Calculated properties

compound  space group  system  experiment  method  remark  result
SnGe2SiO8  Imm2  v_O⁰ (site 3 of 4), pure-element reservoirs, 36-atom supercell  -  PBE+D3(BJ)  doubtful: it includes the strain energy of another functional's geometry  formation energy 3.6 eV
Ga4AsPSb2  Pm  S substituting for P, 1 in 4  -  r2SCAN+D4  doubtful: it includes the strain energy of another functional's geometry  substitutional energy 0.3 eV
phenacite-type Ge3N4(0001) surface  -  t_film = 4.6 Å  -  PBEsol  -  specific surface energy 2.2 J m-2
Bi2Sb4Te5Se  P3m1  -  -  PBE+D3(BJ)  -  calculated density 7.196 g/cm³; average distance from each atom to its closest neighbor 3.026 Å; lattice constant a 4.306 Å; lattice parameter c 23.31 Å; average distance between Bi and its 3 nearest neighbours 3.023 Å; average distance between Sb and its 3 nearest neighbours 3.004 Å
Co-Ag-Cu compound CoAgCu  I4mm  -  -  MACE-MPA-0 (machine-learned potential)  -  enthalpy of formation 0.3 eV atom⁻¹
niobium molybdenum nitride Nb2MoN3  Cmcm  -  -  LDA  -  lattice constant a 8.751 Å; b 5.070 Å; lattice parameter c 5.439 Å; calculated density 8.912 g/cm³; average distance from each atom to its closest neighbor 2.158 Å; shortest nearest-neighbor distance 2.153 Å
InAlO3  C2/m  neutral Al-on-In antisite, 30-atom cell, from the pure elements  -  PET-OMat-S (machine-learned potential)  -  formation energy -3.0 eV
tungsten molybdenum rhenium selenide W2MoReSe8  Pmm2  As_Se (site 1 of 4), sublattice concentration 1/16  -  PET-OMat-S (machine-learned potential)  doubtful: it includes the strain energy of another functional's geometry  substitutional energy 1.1 eV
Ga4Se3S  -  sheet  -  PBE+D4  doubtful  EA 4.0 eV
BiSb5Se2Te7  Cm  two-dimensional structure, number of layers: 2  -  r2SCAN+rVV10  doubtful  IP 5.1 eV
B20 MnSi  -  Si_Mn⁰, Mn-rich limit, 32-atom supercell  -  PBEsol  -  formation energy 2.7 eV
Ga4As3P  P-43m  -  Ga4As3P (alloy, F-43m): band gap = 1.72 eV (film, photoluminescence)  r²SCAN  -  calculated band-gap energy 1.3 eV